TiVCo4 [F-43m]
functional: r2SCAN-L
net spin moment: 1.1 μ_B/atom

orthorhombic CoFeNi6 [Cmcm], -0.5% biaxial strain in the (010) plane
functional: r2SCAN
net spin moment: 1.2 μ_B/atom

MgRh4CoGa2 [P4/mmm]
functional: v2-sregTM
net spin moment: 0.3 μ_B/atom

MnCoB2 [Pmc21], at 6 GPa
functional: PBEsol
net spin moment: 0.5 μ_B/atom
observed: Co0.5Mn0.5B (alloy, Pnma) at ambient pressure: saturation moment per atom 0.4245 μB (VSM)

trigonal Ba2MnO3 [P-3m1], at 4 GPa
functional: PBEsol+SOC
net spin moment: 0.8 μ_B/atom

tetragonal BaFeLaO6Ta [I-4], -2.4% uniaxial strain along [100], other dimensions held
functional: HSE06
net spin moment: 0.4 μ_B/atom

rhombohedral CaLa2O6Rh [R-3]
functional: vdW-DF-cx
net spin moment: 0.1 μ_B/atom

trigonal O2Pr2Te [P-3m1]
functional: PBEsol
net spin moment: 0.8 μ_B/atom

orthorhombic AgAl4CoRu3 [Fmm2]
functional: SOGGA11
net spin moment: 0.2 μ_B/atom

monoclinic GeMnSe4 [P2/m], spins alternating (100) planes
functional: rev-vdW-DF2
net spin moment: 0.0 μ_B/atom

trigonal Co2Ga2Se5 [P-3m1], on the lattice of Mn2Ga2Se5
functional: BEEF-vdW
net spin moment: 0.2 μ_B/atom

trigonal S4TiV [P-3m1]
functional: LDA
net spin moment: 0.0 μ_B/atom

tetragonal Al2MnPt4V [P4mm], +0.75% shear strain between [100] and [001]
functional: HSE06
net spin moment: 0.0 μ_B/atom

monoclinic Co2F10Pb [C2]
functional: r2SCAN
net spin moment: 0.0 μ_B/atom

hexagonal Ga3Pd2U [P6/mmm]
functional: PBEsol
remark: not the ground state
net spin moment: 0.4 μ_B/atom

tetragonal Ce2Ir3PdSi4 [P-4m2]
functional: HSEsol
net spin moment: 0.2 μ_B/atom

tetragonal BaMn2Sn2 [I4/mmm]
functional: PBEsol+SOC
net spin moment: 0.0 μ_B/atom

rhombohedral Al2Co2Ti [R3m]
functional: PBEsol
net spin moment: 0.2 μ_B/atom

triclinic Cd2CuC10N4O8H14Cl4 [P-1]
functional: PBEsol
net spin moment: 0.0 μ_B/atom

triclinic CuF6Ge [P-1]
functional: HSE06
net spin moment: 0.1 μ_B/atom

tetragonal CrCu2 [I4/mmm]
functional: rev-vdW-DF2
net spin moment: 0.0 μ_B/atom

tetragonal AgCo4 [I4/m]
functional: PBEsol
net spin moment: 1.3 μ_B/atom

tetragonal KOS2V2 [P4/mmm], +1.6% biaxial strain in the (001) plane
functional: HSE06
net spin moment: 0.0 μ_B/atom

orthorhombic Br4MnRb2 [Fmmm]
functional: revTPSS
net spin moment: 0.0 μ_B/atom